First-principles data

* w-BN (P6$_3$mc, hexagonal), +0.8% (11$\bar{2}$0) biaxial strain: DFT (PBE) calculated smallest direct gap 8.217 eV [experiment: BN (hexagonal (h-BN), P63/mmc): smallest direct gap 6.4 eV (film, 300 K, photocurrent spectroscopy)]
* ordered BeSe$_{0.5}$S$_{0.5}$ (P$\bar{4}$m2, tetragonal), superlattice period 3 + 3: DFT (PBEsol) density 3.453 g/cm³, mean distance to the nearest neighbour 2.153 Å, lattice constant a 3.530 Å, lattice constant c 14.94 Å, mean distance from Se to its 4 nearest neighbours 2.200 Å, mean distance from S to its 4 nearest neighbours 2.121 Å
* rock-salt HfC (Fm$\bar{3}$m, cubic): DFT (PBEsol) bulk modulus 256 GPa [experiment: bulk modulus 242 GPa (room-temperature experiment of Brown et al. 1966)]
* chalcopyrite GaAgS$_2$ (I$\bar{4}$2d, tetragonal): GLLB-SC calculated band gap 2.23 eV [experiment: band gap 2.75 eV (chalcopyrite)]
* matlockite-type BaFI (P4/nmm): DFT-LDA (remark: doubtful) hole mass (harmonic mean over directions) 0.810 m_e
* In$_4$Sr (I4/mmm, tetragonal): r2SCAN+D3(BJ) calculated band gap 0.00 eV
* Ir$_6$VNb (Fm$\bar{3}$m, cubic): DFT (PBE) volume 14.6 Å³ per atom
* CsCl-type RuSi, +1.5% uniaxial deformation along [110]: PET-OMAD-S (machine-learned potential) energy relative to the unstrained cell 2.253 meV/atom, uniaxial stress, positive in tension 3.891 GPa
* Cu$_2$AlPt (I$\bar{4}$m2, tetragonal): MACE-MPA-0 (machine-learned potential) shear modulus (Hill average) 51.99 GPa, Young's modulus (Hill average) 140.6 GPa, elastic constant C11 210.3 GPa, elastic constant C12 122.3 GPa, elastic constant C13 145.0 GPa, elastic constant C33 181.7 GPa
* AlBAs2 (P-4m2): GLLB-SC calculated band gap 1.09 eV
* cubic BAs (F$\bar{4}$3m, cubic), +2% (001) biaxial strain: GFN1-xTB (tight binding) hole mass (harmonic mean over directions) 0.194 m_e, energy relative to the unstrained cell 10.11 meV/atom, mean in-plane stress, positive in tension 5.990 GPa
* LiNO3 (R-3c): DFT (PBEsol) (remark: without LO-TO splitting) top optical phonon 1410 cm⁻¹ [experiment: highest zone-centre phonon 1385 cm⁻¹ (single crystal, polarized Raman spectroscopy)]
* α-Sn, +1.6% (110) biaxial strain: GFN1-xTB (tight binding) volume 35.0 Å³ per atom [experiment: unstrained Sn (Fd-3m): volume 34.19 Å³/atom (diffraction)]
* hexagonal diamond Si: DFT (PBE) volume 20.5 Å³ per atom [experiment: Si (Fd-3m): volume 20.02 Å³/atom (diffraction)]
* beta′-AgMg, +4.5% (001) biaxial strain: DFT (r2SCAN) density of states within about 0.2 eV of the Fermi level 0.279 states/eV per atom, mean Fermi velocity 12.95 10⁵ m/s, Drude plasma energy (mean over directions) 8.517 eV, Drude plasma energy (in the basal plane) 8.540 eV, Drude plasma energy (along c) 8.472 eV, resistivity times mean free path, ρλ (mean over directions) 9.386 10⁻¹⁶ Ω m²
* AlBN$_2$ (R3m, rhombohedral), +1% strain along the [0001] axis, no transverse cell relaxation: PET-OMAD-S (machine-learned potential) energy relative to the unstrained cell 1.600 meV/atom, uniaxial stress, positive in tension 6.293 GPa